Compound & Symmetry & experiment & Functional & Cell volume per atom [Å^3/atom] \\
\hline
hexagonal NpBr3 (neptunium bromide) & P6_3/m, #176 & volume = 29.73 Å³/atom (diffraction) & r2SCAN+U & 30.8 \\
Y3Mg3IrCuAg & P-6 & - & r2SCAN meta-GGA & 21.9 \\
rhombohedral Ca3Au4Bi intermetallic & R-3m, #166 & - & r2SCAN meta-GGA & 23.5 \\
ZrZn3 & Pmmn & - & r2SCAN meta-GGA & 16.2 \\
C10H30N4NiO6 & P-1 & - & r2SCAN+rVV10 & 7.8 \\
orthorhombic FeBO3 & Pnma, #62 & FeBO3 (R-3c): volume = 8.95 Å³/atom (diffraction) & r2SCAN+U & 9.3 \\
orthorhombic CuMg14FeO16 (copper magnesium iron oxide) & Pmmm, #47 & - & r2SCAN+U & 9.4 \\
orthorhombic Sc4PdAu3 intermetallic & Pmmm, #47 & - & r2SCAN meta-GGA & 19.0 \\
AcZnI & P-3m1 & - & r2SCAN+rVV10 & 35.0 \\
monoclinic Cs2H4TeO6 & C2/c, #15 & - & r2SCAN+rVV10 & 15.2 \\
orthorhombic Co5IrGa6 intermetallic & Cmmm, #65 & - & r2SCAN meta-GGA & 12.1 \\
hexagonal Sc4C2SbTe & P-6m2, #187 & - & r2SCAN meta-GGA & 18.1 \\
monoclinic Ta2CoRhGe2 (tantalum cobalt rhodium germanide) & Pm, #6 & - & r2SCAN meta-GGA & 16.3 \\
triclinic KAg2MoCl8 (potassium silver molybdenum chloride) & P-1, #2 & - & r2SCAN+U+rVV10 & 24.6 \\
orthorhombic Ba2Ag5Ga5 intermetallic & Amm2, #38 & - & r2SCAN meta-GGA & 22.0 \\
LaPd6Ga4 & P-6m2 & - & r2SCAN meta-GGA & 16.7 \\
orthorhombic Pd5CuIn2 intermetallic & Pbam, #55 & - & r2SCAN meta-GGA & 15.6 \\
monoclinic C14H20N2O4 & C2/c, #15 & - & r2SCAN+rVV10 & 8.1 \\
C20H20AsF6O4S12 & P-1 & volume = 12.47 Å³/atom (293 K, diffraction) & r2SCAN+rVV10 & 11.7 \\
tetragonal Ca8H2As4O & I4/mmm, #139 & - & r2SCAN meta-GGA & 21.3 \\
tetragonal Zr6CuAl intermetallic & I4/mmm, #139 & - & r2SCAN meta-GGA & 21.0 \\
triclinic ZnCr2VO6 (zinc chromium vanadium oxide) & P1, #1 & - & r2SCAN+U & 9.9 \\
Ti7Ni6 & R-3m & - & r2SCAN meta-GGA & 13.5 \\
monoclinic Na4NpO2(CO3)3 & Cc, #9 & - & r2SCAN+U & 12.4 \\